First-principles data

With DFT-HSE06, we obtain for CsCu2RhCl6 [R-3] (at 6 gigapascals) a V/N of 22.8 Å³ per atom.
With PET-MAD-S 1.6 (machine-learned potential), we obtain for BeAl2Te3Se [P1] (+3% strain along the [100] axis, no transverse cell relaxation) an energy difference ΔE with respect to the unstrained lattice of 4.637 meV atom⁻¹ and a uniaxial stress (+ tensile, − compressive) of 1.774 GPa.
Calculations on As2Te2Se [Immm] with DFT (LDA) yield a min. optical phonon freq. at Γ (imag. as negative) of -46.14 cm-1.
With PBEsol+SOC, we obtain for TiMo4 [R-3m] a density of states within about 0.2 eV of the Fermi energy of 0.540 states/eV per atom.
Calculations on Ca2MoInN [P4/mmm] with mBEEF (remark: doubtful: the cell isn't fully relaxed) yield a density of states within about 0.2 eV of the Fermi energy of 0.577 states/eV per atom, a spin polarisation in the vicinity of the Fermi level of -57.08 % and a largest local magnetic moment (spin contribution) of 1.701 μB.
Calculations on ordered Ga0.5Al0.5As0.75P0.25 [R3m] with PET-OMAD-S (machine-learned potential) yield a heat of formation of -0.39 eV per atom.
With vdW-DF3-opt1, we obtain for ordered Hf0.5Zr1.5Au [P4mm] a V/N of 20.4 Å³ per atom.
Calculations on Ta2MnVPt4 [Cmmm] with PET-OMat-S (machine-learned potential) yield a G_Hill of 112.4 GPa, a Young's modulus (Voigt–Reuss–Hill average) of 285.4 GPa, an ω_max(Γ) of the simulation cell of 238.0 cm-1, a mixing energy relative to TaMnPt2 and TaVPt2 in the I4/mmm structure of 16.76 meV atom⁻¹, a ν_H of 0.270 and a v_L (polycrystal) of 4.577 km s⁻¹.
With PBEsol+D3(BJ), we obtain for BaLuO6I [P312] a calculated E_g^dir of 1.859 eV.
Calculations on CrGa2S4 [P-3m1] (biaxially strained by -0.75% in the (0001) plane) with rVV10 yield a min. optical phonon freq. at Γ (imag. as negative) of 25.43 cm-1.
With HSE06+D3, we obtain for F [R-3m] (at 4 GPa) (remark: without LO-TO splitting) a highest Γ-point phonon frequency of 1111 cm-1.
With TM, we obtain for TiNiPd2 [P4/mmm] (at 6 gigapascals) a calculated energy gap of 0.00 eV.
With HISS, we obtain for PtNiGe2Si2 [R-3m] a density of states within about 0.2 eV of the Fermi energy of 0.243 states/eV per atom.
Calculations on BSe [Fmm2] with r2SCAN+D3(BJ) yield a min. optical phonon freq. at Γ (imag. as negative) of 123.3 cm-1.
Calculations on Zn2PbO4 [Fd-3m] with DFT-PBEsol yield a v_L (polycrystal) of 5.051 km s⁻¹, a transverse elastic wave velocity in the polycrystal of 2.181 km s⁻¹ and a θ_D from elastic constants of 319.2 K.
Calculations on YHfP2 [R-3m] with DFT-PBEsol yield a density of states within about 0.2 eV of the Fermi energy of 0.349 states/eV per atom, an avg. Fermi velocity v_F of 6.897 10⁵ m/s, a G_Hill of 76.38 GPa, a Young's modulus (Voigt–Reuss–Hill average) of 189.3 GPa, a C11 of 217.1 GPa and a C12 of 58.66 GPa.
Calculations on MoVTe4 [P-6m2] (-3% uniaxial strain along [1-100]) with optB88-vdW yield a largest local magnetic moment (spin contribution) of 0.935 μB.
Calculations on RbKNaRhH6 [P3m1] with MS1 yield a heat of formation of -0.41 eV per atom.
Calculations on NaPN2 [Fd-3m] with DFT-HSE06 yield a V/N of 12.3 Å³ per atom. In experiments on NaPN2 (I-42d), the volume is 10.78 Å³/atom (diffraction).
With r2SCAN+D3(BJ)-ATM, we obtain for ilmenite-type MgGeO3 [R-3] (remark: without LO-TO splitting) a highest Γ-point phonon frequency of 719 cm-1. Measurements on it find a highest zone-centre phonon of 719 cm⁻¹ (powder, 293 K, Raman spectroscopy).
Calculations on HfZrGa2 [Amm2] with PET-OMAD-S (machine-learned potential) yield a bulk modulus B_0 of 114 GPa.
With vdW-DF2, we obtain for PbAg2Se2 [P-3m1] (remark: doubtful) a hole effective mass (harmonic mean over directions) of 0.858 m_0.
Calculations on ZrIr2Zn [P4/mmm] (biaxially strained by -0.75% in the (110) plane) with DFT-PBEsol yield a min. optical phonon freq. at Γ (imag. as negative) of 126.1 cm-1.
With DFT-HSE06, we obtain for ordered CsSnBr0.25Cl2.75 [Pm] a m_e* of 0.90 m_0.
With DFT-HSE06, we obtain for TiMoCu [P4/nmm] (+1.5% biaxial strain parallel to (100), zero out-of-plane strain) a density of states within about 0.2 eV of the Fermi energy of 0.388 states/eV per atom.
Calculations on Ga2B3As3Sb2 [Imm2] with DFT-PBEsol yield a min. optical phonon freq. at Γ (imag. as negative) of 52.13 cm-1.
With DFT-HSE06, we obtain for rock-salt SrS a calculated energy gap of 3.47 eV. As measured, SrS (Fm-3m) has a band gap of 4.32 eV (an indirect gap, at an unstated temperature).
With DFT-r2SCAN, we obtain for KNa2SbO4 [I-42m] a hole effective mass (harmonic mean over directions) of 4.460 m_0.
With PET-MAD-S 1.6 (machine-learned potential), we obtain for ordered Fr3TeSe0.5S0.5 [P3] (remark: doubtful) a mixing energy relative to Fr3TeSe and Fr3TeS in the P-6 structure of 10.24 meV atom⁻¹.
With PET-OMat-S (machine-learned potential), we obtain for Y2ScN2 [Cm] a heat of formation of -1.43 eV per atom.
With DFT-HSE06, we obtain for HgBiAs [R3m] a calculated energy gap of 0.00 eV.
With WC, we obtain for Mg4PdAu3Al2 [C2] (remark: doubtful: it includes the strain energy of another functional's geometry) a mixing energy relative to Mg2Pd2Al and Mg2Au2Al in the Immm structure of -7.004 meV atom⁻¹.